First-principles data

Fluorine replacing oxygen (FO) in lithium niobite (LiNbO2) (1 in every 16 substituted) was studied in r2SCAN+D3(BJ)-ATM (remark: doubtful), where its calculated widest gap near the Fermi level equals 0.532 eV.
An atomically thin sheet of Ge4H (chlorine replacing the outermost hydrogen) was studied in DFT (PBE), where its mean distance to the nearest neighbour equals 2.364 Å, its height between the outermost atoms equals 15.12 Å and its distance from a replaced site to the nearest atom of the rest of the film equals 2.177 Å.
Within DFT (PBEsol), Fe5Pt3Ni4 [Pm, #6] is found to have a mean distance from Fe to its 12 nearest neighbours of 2.580 Å.
Sc2CdS4 [I41/amd, #141] was studied in DFT (PBEsol), where its lattice constant a equals 7.549 Å and its lattice constant c equals 10.66 Å.
Sodium replacing silver (NaAg) (3-fold site) in Ag5Pb2O6 [P-31m, #162] (1 in every 10 substituted) was studied in DFT (r2SCAN), where its substitution energy equals -2.3 eV.
Ti3NbC2 [Imm2, #44] was studied in PET-MAD-S 1.6 (machine-learned potential), where its bulk modulus equals 155 GPa.
The (001) surface plane of fcc Cu (film thickness 7.1 Å) was studied in DFT (PBEsol), where its surface energy equals 1.8 J/m2. When Cu (Fm-3m) is measured, the mean surface energy is 1.78 J/m².
Ni4AgCuIn2 [Pm, #6] was studied in DFT (PBEsol), where its lattice constant a equals 5.320 Å, its lattice constant b equals 4.306 Å, its lattice constant c equals 5.382 Å, its density equals 9.793 g/cm³, its mean distance to the nearest neighbour equals 2.555 Å and its mean distance from Ni to its 12 nearest neighbours equals 2.662 Å.
A neutral As interstitial in As [Cmce] (24-atom cell, from the pure elements) was studied in DFT (LDA) (remark: doubtful: it includes the strain energy of another functional's geometry), where its formation energy equals 1.9 eV.
matlockite (PbFCl) was studied in DFT (PBE), where its calculated smallest direct gap equals 3.338 eV. Experiment gives PbFCl (P4/nmm) a band gap of 5.2 eV (single crystal, reflection spectroscopy).
Within rigid-ion Morse (force field), the (010) surface of ZrTiO4 [P21212] (10.3 Å film) is found to have a surface energy of 1.9 J/m2.
Within HSE06@PBE, the (100) surface plane of rutile GeO2 (film thickness 11.1 Å) is found to have an ionization energy of 9.8 eV.